First-principles data

LiSn2Te3 (P-3m1) was studied in r2SCAN+rVV10, where its V/N equals 28.7 Å³ per atom. Ba7BiCu4Ir4O24 (P4_2) was studied in r2SCAN+U, where its net magnetic moment μ equals 0.00 μ_B/atom. Within r²SCAN, TiGeO4 (Pmn2_1) is found to have a B_0 of 239 GPa. Within r²SCAN, La2Ni2Br (P-6m2) is found to have a net magnetic moment μ of 0.00 μ_B/atom. Within r2SCAN+rVV10, the (103) surface of Pd2CuAg (P4/mmm) is found to have an E_surf of 1.78 J/m2. Within r²SCAN, Ag2Te4O11 (Pmmn) is found to have a calculated E_g^dir of 1.15 eV. Within the study of a defect in HSE06 (with r2SCAN's lattice and size correction), an O vacancy in LaGaTeO6 (P-31c) is found to have a depth of the defect donor level from the conduction band edge (HSE06 hybrid functional) of 2.93 eV and a HSE06 energy separation between the deepest anion vacancy level and the nearer band edge of 2.44 eV. Within GGA-PBEsol, a ScNi4Si(221) slab (Cmmm) (without spin polarization) is found to have a WF of 4.27 eV. Within r²SCAN, W4Mo (I4/m) is found to have a V/N of 15.8 Å³ per atom. The (0001) surface of PbHg2Sc3Hf3N5 (P3m1) was studied in r²SCAN, where its E_surf equals 0.23 J/m2. Within HSE, GeSi19C20 (Pm) is found to have a calculated VBM–CBM gap of 3.11 eV. a CaReO4(110) slab (Cmcm) was studied in r²SCAN (remark: on (110), next to O and Re), where its r²SCAN co-adsorption energy of adjacent H2 fragments equals -0.08 eV. Within r²SCAN, Y6Cu23 (Fm-3m) is found to have a B_0 of 106 GPa. Within r²SCAN, W3Ir29 (Pm-3m) (without spin polarization) is found to have a ΔE_f of -0.11 eV per atom. Within r2SCAN+rVV10, Ru2SnP2 (I4/mmm) is found to have a net magnetic moment μ of 0.00 μ_B/atom. Within r2SCAN+rVV10, the (10-11) surface of Mo3Te4 (R-3) is found to have a WF of 5.05 eV. W12Ni23 (Pmm2) (no spin) was studied in r²SCAN, where its V/N equals 12.3 Å³ per atom. BaGa4O7 (P6_3/m) was studied in the study of doping limits (r2SCAN, against HSE06's band edges), where its p-type doping limit relative to the valence band maximum equals 1.07 eV and its n-type pinning energy below the CBM equals 0.17 eV. Within r2SCAN+rVV10, Mg3ZnO4 (R-3m) is found to have a ΔE_f of -2.67 eV per atom. Mg3Te2I2 (P-3m1) was studied in r²SCAN, where its ΔE_f equals -1.09 eV per atom. Within HSE, SrRu2As2 (I4/mmm) is found to have a ΔE_f of -0.81 eV per atom. Within r2SCAN+U, Cu3GeTa3O11 (R-3c) is found to have a G of 66.2 GPa and a modulus of elasticity of 181 GPa. Within HSE, GeO2 (I4/m) is found to have a V/N of 9.8 Å³ per atom. In the lab, GeO2 (P42/mnm) shows a volume of 9.23 Å³/atom (diffraction). a LaTh(110) slab (P4/mmm) was studied in r²SCAN, where its WF equals 2.98 eV.